Calculated properties

## Al<sub>2</sub>Co<sub>3</sub>O<sub>12</sub>Si<sub>3</sub> garnet
r2SCAN0 results
cell parameter a: 11.382 angstrom
experiment: a = 11.459 Å (diffraction)

## FeB-type LaSi [Pnma]
AM05 results
cell parameter a: 8.351 angstrom
unit cell dimension b: 3.961 angstrom
c: 5.984 angstrom
experiment: a = 8.38, b = 3.99, c = 6.02 Å (diffraction, on the paper's own axes)

## rock-salt BaTe [Fm-3m]
BEEF-vdW results
cell parameter a: 7.118 angstrom
experiment: a = 6.99 Å (rock-salt, 298 K)

## orthorhombic AgNbO<sub>3</sub> [Pbcm]
vdW-DF-cx results
cell parameter a: 5.540 angstrom
unit cell dimension b: 5.611 angstrom
c: 15.563 angstrom
experiment: a = 5.546, b = 5.603, c = 15.636 Å (292 K, diffraction, on the paper's own axes)

## CHf<sub>2</sub>Sn MAX phase
DFT-HSE06 results
cell parameter a: 3.316 angstrom
c: 14.546 angstrom
experiment: a = 3.32, c = 14.388 Å

## α-As<sub>2</sub>BaZn<sub>2</sub> [Pnma]
r2SCAN+rVV10 results
cell parameter a: 9.952 angstrom
unit cell dimension b: 4.228 angstrom
c: 10.832 angstrom
experiment: a = 10.01, b = 4.246, c = 10.91 Å (diffraction, on the paper's own axes)

## β-CN<sub>2</sub>Sr [R-3m]
DFT (LDA) results
cell parameter a: 3.878 angstrom
c: 14.957 angstrom
experiment: a = 3.973, c = 15.028 Å (293 K, diffraction)

## S<sub>3</sub>Ti [P2<sub>1</sub>/m]
DFT-r2SCAN results
cell parameter a: 5.037 angstrom
unit cell dimension b: 3.415 angstrom
c: 9.045 angstrom
unit cell parameter beta: 97.43 degrees
experiment: a = 4.968, b = 3.401, c = 8.81 Å (295 K, powder X-ray diffraction, on the paper's own axes)

## Magnéli phase O<sub>29</sub>W<sub>10</sub>
r2SCAN+U results
cell parameter a: 12.139 angstrom
unit cell dimension b: 3.775 angstrom
c: 23.650 angstrom
unit cell parameter beta: 94.77 degrees
experiment: a = 12.08, b = 3.782, c = 23.62 Å (polycrystal, powder X-ray diffraction, on the paper's own axes)

## AuHf [P4/nmm]
DFT-PBE results
cell parameter a: 3.513 angstrom
c: 6.374 angstrom
experiment: a = 3.46 Å (TiCu type (B11))

## CsLu7S11 [Cmce]
LAK results
cell parameter a: 15.393 angstrom
unit cell dimension b: 13.479 angstrom
c: 18.933 angstrom
experiment: a = 15.228, b = 13.357, c = 18.777 Å (293 K, diffraction, on the paper's own axes)

## Au<sub>3</sub>Hf [Pmmn]
HSE06+D3 results
cell parameter a: 4.770 angstrom
unit cell dimension b: 5.923 angstrom
c: 4.862 angstrom

## orthorhombic perovskite samarium scandate
DFT-PBEsol results
cell parameter a: 5.744 angstrom
c: 5.484 angstrom
experiment: a = 5.762, b = 7.967, c = 5.534 Å (diffraction, on the paper's own axes)

## LiO<sub>4</sub>PZn [Cc]
B3LYP results
cell parameter a: 17.442 angstrom
unit cell dimension b: 9.841 angstrom
c: 17.307 angstrom
unit cell parameter beta: 111.07 degrees

## YbVO4 [I41/amd]
DFT-PBEsol results
cell parameter a: 7.047 angstrom
c: 6.200 angstrom
experiment: a = 7.043, c = 6.247 Å

## Co3O4 [Fd-3m]
DFT-r2SCAN results
cell parameter a: 8.051 angstrom
experiment: a = 8.084 Å (spinel)

## hcp Tm [P6<sub>3</sub>/mmc]
vdW-DF2 results
cell parameter a: 3.603 angstrom
c: 5.604 angstrom
experiment: a = 3.53, c = 5.575 Å (hcp, 293 K)

## Nb<sub>2</sub>NiO<sub>6</sub> [Pbcn]
DFT-PBE results
cell parameter a: 14.117 angstrom
unit cell dimension b: 5.744 angstrom
c: 5.051 angstrom
experiment: a = 14.032, b = 5.687, c = 5.033 Å (diffraction, on the paper's own axes)

## CaO<sub>11</sub>Ta<sub>4</sub> [P6<sub>3</sub>22]
revPBE results
cell parameter a: 6.311 angstrom
c: 12.404 angstrom
experiment: a = 6.213, c = 12.265 Å (powder, Guinier X-ray diffraction)

## C15 Co<sub>2</sub>Hf [Fd-3m]
HSE06+D3 results
cell parameter a: 6.875 angstrom
experiment: a = 6.918 Å (C15 Cu2Mg type)

## In4Te3 [Pnnm]
revPBE+D3 results
cell parameter a: 12.713 angstrom
unit cell dimension b: 15.337 angstrom
c: 4.470 angstrom
experiment: a = 12.749 Å (single crystal, single-crystal X-ray diffraction, on the paper's own axes)

## Al<sub>3</sub>CeNi<sub>2</sub> [P6/mmm]
DFT-PBEsol results
cell parameter a: 5.232 angstrom
c: 3.998 angstrom
experiment: a = 5.329, c = 4.052 Å (polycrystal, powder X-ray diffraction)

## zabuyelite (Li2CO3) [C2/c]
revPBE+D3 results
cell parameter a: 8.412 angstrom
unit cell dimension b: 4.995 angstrom
c: 6.087 angstrom
unit cell parameter beta: 115.71 degrees
experiment: a = 8.361, b = 4.977, c = 6.196 Å (298 K, neutron powder diffraction, on the paper's own axes)

## 2H-AlN
revTPSS results
cell parameter a: 3.117 angstrom
c: 4.994 angstrom
experiment: a = 3.111, c = 4.978 Å (wurtzite, bulk macrocrystals)